At the GGA-PBE level, InAsO4 (#65) shows an arithmetic mean of the Voigt and Reuss shear moduli of 72.08 GPa, an isotropic Young's modulus in the Voigt–Reuss–Hill (VRH) scheme of 188.4 GPa, a Hill-averaged Poisson ratio of 0.307, a longitudinal wave speed cL in a polycrystal of 6.508 km/s, an aggregate shear-wave velocity VS of 3.436 km/s and a Debye temperature from elastic wave velocities of 506.6 K. According to GGA-PBEsol, galena (PbS) has a cell volume per atom of 26 Å³/atom. Experimentally, PbS (Fm-3m) has a volume of 25.91 Å³/atom (150 K, diffraction). At the GGA-PBE level, GaIn3S6 (#146) (+0.75% uniaxial strain along [11-20]) shows a cell volume per atom of 22 Å³/atom. At the GGA-PBEsol level, MgCuO2 (I41/amd) shows a density of states within about 0.2 eV of the Fermi energy of 0.387 states/eV per atom and a relative energy E_rel (reference: P21/m structure) of -22.21 meV/atom. At the DFT-LDA level, defect chalcopyrite Ga2HgTe4 shows a cell volume per atom of 31 Å³/atom. At the GGA-PBEsol level, MoWO6 (#90) shows a cell volume per atom of 13 Å³/atom. According to GGA-PBE, Al2BN3 (#156) (at 6 GPa) (remark: doubtful) has a conduction-band effective mass of 0.68 m0. According to GGA-PBE, PtMnSb (I-4m2) (remark: not the ground state) has a cell volume per atom of 20 Å³/atom. Experimentally, PtMnSb (F-43m) has a volume of 19.86 Å³/atom (diffraction). According to MACE-MPA-0 (machine-learned potential), GaAlPAs (Pmm2) (+1% biaxial strain in the (001) plane, other dimensions held) has a strain energy per atom of 2.459 meV/atom and a mean biaxial stress (tension positive) of 1.748 GPa. At the SevenNet-l3i5 (machine-learned potential) level, Pb2Sc2Te5 (Cm) shows a cell volume per atom of 34 Å³/atom. According to vdW-DF-C09, CoMnBaAs2 (#119) (remark: doubtful) has a cell volume per atom of 20 Å³/atom. At the GGA-PBEsol level, HfSiN2O (#8) shows a theoretical density of 5.867 g/cm3, a nearest-neighbor distance averaged over all atoms of 1.778 Å, a length of lattice vector a of 5.484 Å, a b of 9.834 Å, a lattice constant c of 5.335 Å and a conventional-cell β of 99.57 °.